Calculated properties

hybrid DFT (HSE06) run on Ba2 O6 Ru1 Sc1 (Fm-3m) (remark: not the ground state) finished: mean atomic volume = 13.3 A^3/atom
SevenNet-l3i5 (machine-learned potential) run on Fe1 Mn1 Si2 Y1 (I-4m2) finished: mean atomic volume = 15.5 A^3/atom
HSE12s run on FeB (Cmcm) finished: DOS within ~0.2 eV of EF = 0.166 states/eV per atom, spin polarisation of the electronic states near the Fermi level = -25.13 %, maximum spin magnetic moment on a single atom = 3.310 μ_B; vs experiment: FeB (Pnma): ordered moment 1.1 μB (for Fe, 4 K, magnetisation)
DFT (r2SCAN) run on VH (Cccm) finished: polycrystalline shear wave velocity = 3.601 km/s, elastic-constant Debye temperature TD = 604.8 K
SOGGA run on Co2 Mn1 Mo1 (P4/mmm) finished: DOS within ~0.4 eV of EF = 0.873 states/eV per atom, spin polarisation of the electronic states near the Fermi level = 0.89 %, maximum spin magnetic moment on a single atom = 1.419 μ_B, mixing enthalpy with respect to P4/mmm MoCo and P4/mmm MnCo = -44.77 meV per atom
DFT (r2SCAN) run on Hf2 O1 Pb1 S5 Sr1 (Imm2) finished: mean atomic volume = 22.0 A^3/atom
DFT (PBEsol) run on Li1 Rb1 S2 Zn1 (C2/c) finished: mean atomic volume = 21.8 A^3/atom
PET-MAD-S 1.6 (machine-learned potential) run on Ag1 Ba2 Cu1 (P4/mmm) (remark: without LO-TO splitting) finished: highest phonon wavenumber at q = 0 (without LO–TO splitting) = 98 1/cm